Task: estimate the SevenNet-l3i5 (machine-learned potential) result for Ba3ZrTi2O9 (space group Pmm2).
Answer: volume 14.2 Å3/atom

Q: What does PBEsol give for MoN (space group P63/mmc) (-0.8% [0001] uniaxial strain)?
A: The volume is 9.8 Å3/atom.
In the lab, unstrained MoN (P63mc) shows a volume of 10.01 Å³/atom (diffraction).

Q: What does PBE give for CaHBO3 (space group P21/c) (under biaxial strain of +1% in the (001) plane)?
A: The unit cell dimension a is 3.631 Å, the unit-cell parameter b is 9.694 Å, the lattice parameter c is 8.095 Å, the density ρ is 2.504 g cm⁻³, the average nearest-neighbor distance ⟨d_NN⟩ is 1.423 Å and the shortest Ca–neighbor distance in the first coordination shell is 2.359 Å.
Experimentally, CaHBO3 (P21/c) has a = 3.567 Å (X-ray diffraction, on the paper's own axes).

Task: estimate the HSEsol result for ordered SnSe0.875Te0.125 (space group C2/m).
Answer: calculated electronic band gap 0.00 eV